Compound; Symmetry; System; Functional; Remark; Result; measured
CuFeBr2I2; P1; -; PBEsol+U; -; calculated band gap 1.09 eV; -
GeBiSbTe4; Cm; -; rev-vdW-DF2; -; calculated smallest direct gap 0.318 eV; GeBiSbTe4 (trigonal, R-3m): band gap = 0.2 eV
V2O5; P-1; -; DFT-LDA; doubtful; hole mass (harmonic mean over directions) 2.859 m_e; -
BaNiC2O6; R-3m; -; r²SCAN; not the ground state; energy of formation -1.91 eV per atom; -
CsKOsO4; I-4; -; r²SCAN; -; energy of formation -1.46 eV per atom; -
C12H12N2Te2; P-1; -; rVV10; -; mean electron mass 0.91 electron masses; -
BaZnGa2In; I-4m2; fixed BaZnGa2Al cell; r²SCAN; -; density of states within about 0.2 eV of the Fermi level 0.269 states/eV per atom; -
AuCoO2; P63/mmc; -; GGA-PBEsol; -; volume 10.8 Å³ per atom; -
ordered Mg0.5Zn0.5LaGe; Immm; -; r²SCAN; -; "density 5.857 g/cm³; mean distance to the nearest neighbour 2.979 Å; lattice constant a 4.289 Å; lattice constant b 4.305 Å; lattice constant c 15.74 Å; mean distance from the Ge site to its 9 nearest neighbours 3.043 Å"; -
VHfS4; I-4; spins antiparallel between neighbouring (001) planes; HSE12s; -; net moment 0.00 μB per atom; -
cubic double perovskite Sr2CrReO6; -; -; GGA-PBEsol; doubtful; net moment 0.10 μB per atom; Sr2CrReO6 (Fm-3m): saturation moment per atom = 0.129 μB (film, magnetometry)
ordered InTe0.25Se0.5S0.25; P3m1; -; r2SCAN+D3(BJ); -; energy of formation -0.61 eV per atom; -
gamma-Cu3Sn; Fm-3m; -; RPA@r2SCAN; -; energy of formation -0.02 eV per atom; Cu3Sn (phase not stated): formation enthalpy = -8 kcal/mol (298 K)
Zr2Cd3Ga; Fmmm; -; MACE-MPA-0 (machine-learned potential); without LO-TO splitting; top optical phonon 212 cm⁻¹; -
ordered Ta0.5Nb0.5C; P-6m2; -; optB88-vdW; -; density of states within about 0.2 eV of the Fermi level 0.400 states/eV per atom; -
TiV3C3; R3m; -; r²SCAN; -; density of states within about 0.2 eV of the Fermi level 0.686 states/eV per atom; -
NaHSe; P21/m; +0.75% shear, axes [001] and [010]; r²SCAN; -; mean electron mass 0.30 electron masses; -
ordered MgS0.25Se0.5Te0.25; Aem2; -; PET-OMat-S (machine-learned potential); -; energy of formation -1.18 eV per atom; -
Ba2Pt2Au2BiAsSn2; Pm; -; DFT-LDA; doubtful: it includes the strain energy of another functional's geometry; energy of formation -0.70 eV per atom; -
cubic In2Ge2O7; -; ε_biax = +1.5% in the (111) plane; GLLB-SC; doubtful; hole mass (harmonic mean over directions) 2.057 m_e; -
Mo3Mg; Pm-3n; -; r²SCAN; -; bulk modulus 199 GPa; -
C22H24S4; P-1; -; r2SCAN+D3(BJ); without LO-TO splitting; top optical phonon 3212 cm⁻¹; -
ordered Hf0.5Ti0.5VGe; Cmcm; -; DFT-LDA; -; density of states within about 0.4 eV of the Fermi level 0.656 states/eV per atom; -
BeSn2ZnTe4; C2/m; -; MS0; -; density of states within about 0.2 eV of the Fermi level 0.287 states/eV per atom; -